Simulation summary

SbP (space group C2/m), at 0.5 GPa; r²SCAN; mean atomic volume: 27.3 Å3/atom
In5GaAs2Sb4 (space group Cm), +1% biaxial strain in the (010) plane; optPBE-vdW; mean atomic volume: 33.9 Å3/atom
BiAs3Se6 (space group P21/m); PET-MAD-S 1.6 (machine-learned potential); mean atomic volume: 27.4 Å3/atom
AlNb3N2 (space group P63/mmc, no. 194), (0001) biaxial strain, ε = -2%; r²SCAN; mean atomic volume: 13.1 Å3/atom
Al6NP4As (space group P3m1), at 6 GPa; HSE; mean atomic volume: 18.0 Å3/atom
Rh3V (space group P63/mmc, no. 194); GGA-PBEsol; mean atomic volume: 13.2 Å3/atom [experiment: Rh3V (Pm-3m): volume 13.66 Å³/atom (diffraction)]
W7Ta (space group C2/m, no. 12), uniaxial strain ∥ [100]: +0.8%; SevenNet-0 (machine-learned potential); mean atomic volume: 16.5 Å3/atom
Pb2SrBaSe4 (space group P2/m, no. 10); SOGGA; mean atomic volume: 30.2 Å3/atom
CuCNS (space group P63mc), -4.5% uniaxial strain along [11-20]; GGA-PBEsol; mean atomic volume: 16.3 Å3/atom [experiment: unstrained CuCNS (Pbca): volume 16.53 Å³/atom (diffraction)]
FeMn3B3C (space group Pm, no. 6), (001) biaxial strain, ε = +0.8%; HSE (remark: doubtful: it relaxed to a cell whose proportions differ from the given one's by over 8%); mean atomic volume: 9.1 Å3/atom
Fe6CSi2 (space group P-62m, no. 189), ferromagnetic; r²SCAN; mean atomic volume: 10.5 Å3/atom
GaCu2Sc2 (space group P4/mbm, no. 127), uniaxial strain ∥ [110]: +1.2%; GGA-PBEsol; mean atomic volume: 16.5 Å3/atom
V4Mn (space group I4/m); GGA-PBEsol; mean atomic volume: 12.3 Å3/atom
AuHg2InS4 (space group Cm); r²SCAN; mean atomic volume: 25.4 Å3/atom
Sc2Ni6B (space group Fm-3m); PET-OMat-S (machine-learned potential); mean atomic volume: 12.0 Å3/atom
Cu3BaO4 (space group Cmmm, no. 65), uniaxial strain ∥ [100]: -0.75%; GGA-PBEsol; mean atomic volume: 14.7 Å3/atom [experiment: unstrained Cu3BaO4 (Cmmm): volume 14.80 Å³/atom (diffraction)]